Calculated properties

Crystal; Space group; System; Functional; Remark; Result; expt.
Mn2P; P-62m; (10-10) surface, 10.4 Å film; DFT (PBEsol); -; surface energy γ 2.4 J/m²; -
tetragonal Bi2Pt2ScY; P-4m2; substitutional tin impurity at the bismuth site (Sn_Bi) (site 2 of 2), 1 in 8; DFT (PBE); doubtful: it includes the strain energy of another functional's geometry; ΔE_sub -0.4 eV; -
rhombohedral N2SiZn; R3m; substitutional sulfur impurity at the nitrogen site (S_N) (next to 1 Si), 1 in 14; DFT (PBE); -; "lattice constant a 3.138 angstrom; c lattice constant 15.86 angstrom; average distance from the dopant site to its nearest neighbor 2.108 angstrom; per-atom volume change ΔV/V_0 4.559 %"; -
tetragonal Au5Cu3; I4/mmm; neutral copper monovacancy (V_Cu) (next to 10 Au and 2 Cu), 32-atom cell; DFT (PBEsol); -; N(E) within ~0.4 eV of E_F 0.282 states/eV per atom; -
1T-SSeSn; -; neutral sulfur on the tin site (S_Sn), under +0.8% of biaxial strain in the (0001) plane, 27-atom cell; HSE06 hybrid DFT; -; "calculated largest energy gap near the Fermi level 1.652 eV; calculated highest occupied to lowest unoccupied eigenvalue gap 1.652 eV"; SSeSn (alloy, P-3m1): band gap 1.59 eV (nanostructure, diffuse reflectance)
rhombohedral Ga3O6Sc; R3; -; SCAN; -; calculated bandgap energy 3.9 eV; -
tetragonal NiO6Sr2Te; I4/m; -; DFT (PBE); not the ground state; largest local spin magnetic moment μ_spin 1.551 μB; -
BiCa2PSr; -; thin film exposing the (110) face, about 9 Å thick (on the ordered crystal's own axes); PBE+D3; -; valence band maximum below the vacuum level 3.6 eV; -
stage-1 C6Li; -; (10-10) surface plane, 3.7 Å film; DFT (PBEsol); -; N(E) within ~0.2 eV of E_F 0.181 states/eV per atom; -
ThCr2Si2-type As2BaPd2; -; (100) surface plane, 6.8 Å film; DFT (PBE); -; work function 3.7 eV; -
orthorhombic Cl2ORu; Immm; 2D slab, 1 layer; DFT-LDA; doubtful; cleavage energy 0.2 J/m²; -
tetragonal Ge2IrNiPd2; P-4m2; (001) surface plane, 12.9 Å film; DFT-LDA; -; N(E) within ~0.2 eV of E_F 0.489 states/eV per atom; -
rhombohedral ordered In0.5Al0.5P0.5Sb0.5; R3m; substitutional selenium impurity at the antimony site (Se_Sb), 1 in 7; DFT (PBE); doubtful; N(E) within ~0.4 eV of E_F 0.155 states/eV per atom; -
monoclinic ordered InTe0.5Se0.25S0.25; Pm; -; MACE-MPA-0+D3(BJ) (machine-learned potential); -; volume per atom 32 Å³/atom; -
monoclinic ordered BeAl1.5Ga0.5O4; Pm; -; DFT (PBE); -; "lattice constant a 7.629 angstrom; unit-cell edge length b 2.976 angstrom; c lattice constant 7.641 angstrom"; -
Ge3Sn2SiN8; Pm; -; MACE-MPA-0 (machine-learned potential); -; "longitudinal acoustic velocity (polycrystalline average) 6.735 km s⁻¹; polycrystalline transverse sound velocity 3.266 km s⁻¹; Debye temperature derived from elastic moduli 456.5 K"; -
tetragonal GeSc2Te4; I-4m2; (100) surface plane, 5.9 Å film; MACE-MPA-0 (machine-learned potential); -; surface energy γ 0.1 J/m²; -
tetragonal AsNb; I4_1md; (100) surface plane, 6.9 Å film; DFT (PBEsol); -; "mean nearest-neighbour distance 2.541 angstrom; film thickness t from the outermost nuclear positions 5.566 angstrom; shortest interatomic contact 2.465 angstrom"; -
monoclinic ordered Ga0.25Al0.75; P2_1/m; (100) surface plane, 19.9 Å film; DFT (PBE); -; surface energy γ 0.6 J/m²; -
orthorhombic Au2Pd; Cmcm; (001) surface plane, 6.2 Å film; DFT-LDA; doubtful: it includes the strain energy of another functional's geometry; surface energy γ 1.9 J/m²; -
Hg2STe; P-4m2; P substituting for S, under -0.5% of biaxial strain in the (001) plane, 1 in 8; SCAN; doubtful: it includes the strain energy of another functional's geometry; ΔE_sub 0.9 eV; -
monoclinic GaAlO3; C2/m; (001) surface, 11.1 Å film; PET-OMat-S (machine-learned potential); -; surface energy γ 1.2 J/m²; -
trigonal Al5GaN6; P31m; neutral gallium on the aluminum site (Ga_Al) (site 1 of 2), 36-atom cell, from the pure elements; DFT (PBEsol); -; ΔE_f 1.8 eV; -
orthorhombic O4TiV; Cmmm; (010) surface plane, 6.4 Å film; DFT-LDA; -; net spin moment 0.2 μB/atom; -